First-principles data

C14 TaCo2 [No. 194], (10-10) facet, 12.4 Å thin film
functional: DFT (PBE)
nearest-neighbor distance averaged over all atoms: 2.461 Å
extent of the slab's atomic coordinates along the surface normal: 11.10 Å
closest atom–atom distance: 2.247 Å

Mo2WTe6, sheet
functional: RPBE
E_vac − E_CBM: 3.54 eV

Mo4S3Se3Te2 [No. 6], neutral Te vacancy (site 1 of 2), 24-atom supercell
functional: TPSS
calculated energy separation between the highest filled and lowest empty states: 0.189 eV

pyrite-type tin(IV) oxide
functional: DFT (PBE)
unit-cell parameter a: 5.175 Å
mass density: 7.223 g cm⁻³
nearest-neighbor distance averaged over all atoms: 2.113 Å
closest atom–atom distance: 2.113 Å
experiment: SnO2 (cassiterite, P42/mnm): density = 6.9 g/cm³ (specific gravity)

HfTa2C3 [No. 164], neutral Ta on the Hf site, 24-atom supercell
functional: DFT (PBEsol)
DOS near EF (about ±0.4 eV): 0.296 states/eV per atom

ilmenite CdTiO3 [R-3]
functional: DFT (PBE)
calculated energy gap: 3.06 eV
experiment: CdTiO3 (R-3): band gap = 4.0 eV (film, 151.04 nm, UV-Vis transmission)

Bi2OS2 [P4/nmm], sheet, 2 layers
functional: PBE+D3(BJ)
ionisation energy: 5.03 eV

ordered GaSe0.5S0.5 [No. 187]
functional: rev-vdW-DF2
unit-cell parameter a: 3.696 Å
c lattice constant: 15.81 Å

Ta2NbTe6 [No. 12], (010) facet, 7.2 Å thin film
functional: DFT (r2SCAN)
work function φ: 5.04 eV

Hf2MoWO10 [Cm], neutral O vacancy (site 7 of 8), 28-atom cell
functional: DFT (PBEsol)
DOS near EF (about ±0.4 eV): 0.113 states/eV per atom

W3GeSi5 [No. 42], (100) facet, 9.1 Å thin film
functional: DFT (PBEsol)
work function φ: 4.45 eV

PdNi4 [No. 166]
functional: DFT (PBE)
DOS near EF (about ±0.2 eV): 1.666 states/eV per atom
DOS spin polarization near EF: -77.35 %
largest atomic spin magnetic moment: 0.759 μ_B

RbFe2Bi2 [No. 139], (101) facet, 10.5 Å thin film
functional: DFT (PBEsol)
surface energy σ: 0.61 J/m2

Cs2LiInCl4 [No. 99], Te substituting for Cl (next to 1 Li), 1 out of 16
functional: r2SCAN0
calculated energy separation between the highest filled and lowest empty states: 2.292 eV
total magnetization of the cell: 1 μ_B
largest atomic spin magnetic moment: 0.491 μ_B

ordered Zr0.5Ti0.5O2 [No. 51], (100) facet, 3.9 Å thin film
functional: r2SCAN+D3(BJ)
E_vac − E_CBM: 4.09 eV

In2AlNAs2 [No. 44], (100) facet, 5.8 Å thin film
functional: DFT (r2SCAN)
remark: doubtful: it includes the strain energy of another functional's geometry
surface energy σ: 0.62 J/m2

ordered Cd0.5Zn0.5S [No. 160], (11-20) facet, 8.0 Å thin film
functional: HSE06@PBE
calculated smallest valence-to-conduction band gap at the same k-point: 2.917 eV

As3SbSe2Te4 [No. 6], S substituting for Se (6-fold site), 1 out of 8
functional: r2SCAN+D3(BJ)
remark: doubtful: it includes the strain energy of another functional's geometry
ΔE_sub: -0.01 eV

GeZrO4 [Cmmm]
functional: rigid-ion Morse (force field)
V/N: 11.1 Å^3/atom
experiment: GeZrO4 (I41/a): volume = 10.41 Å³/atom (diffraction)

tetragonal perovskite barium metatitanate, neutral O vacancy (2-fold site), 40-atom supercell
functional: HSEsol
calculated largest eigenvalue gap in the neighborhood of the Fermi level: 2.649 eV
calculated energy separation between the highest filled and lowest empty states: 0.000 eV
total magnetization of the cell: 2 μ_B
largest atomic spin magnetic moment: 0.183 μ_B
experiment: undoped BaTiO3 (tetragonal, P4mm): band gap = 3.3 eV

lutetium sesquioxide (Lu2O3) [No. 164], (0001) facet, 16.9 Å thin film
functional: DFT (PBE)
calculated smallest valence-to-conduction band gap at the same k-point: 3.904 eV
experiment: bulk Lu2O3 (cubic, Ia-3): band gap = 5.8 eV

SnGe7Si2 [Cm], P substituting for Ge (site 4 of 7), 1 in 21
functional: DFT (PBEsol)
unit-cell parameter a: 6.991 Å
b lattice parameter: 4.036 Å
c lattice constant: 16.63 Å
average nearest-neighbor distance at the 4-coordinate dopant site: 2.423 Å
ΔV_atom/V_atom: -0.319 %

BaSr2PbO [No. 123]
functional: DFT (PBE)
bulk modulus B0: 39 GPa

BaSrHf2O6 [I-42m], (100) surface, 8.7 Å film
functional: DFT (PBE)
remark: doubtful: it includes the strain energy of another functional's geometry
surface energy σ: 1.20 J/m2